DFT results

r2SCAN meta-GGA predicts that hcp Ag (space group P63/mmc) has a volume of 17.4 Å³/atom. In experiments on it, the volume is 17.81 Å³/atom (diffraction). PET-MAD-S 1.6 (machine-learned potential) gives Ba3SrNb2O9 (space group P-3m1, #164) (ε_biax = +1.5% in the (0001) plane) a volume of 15.8 Å³/atom. When unstrained Ba3SrNb2O9 (P63/mmc) is measured, the volume is 16.33 Å³/atom (diffraction).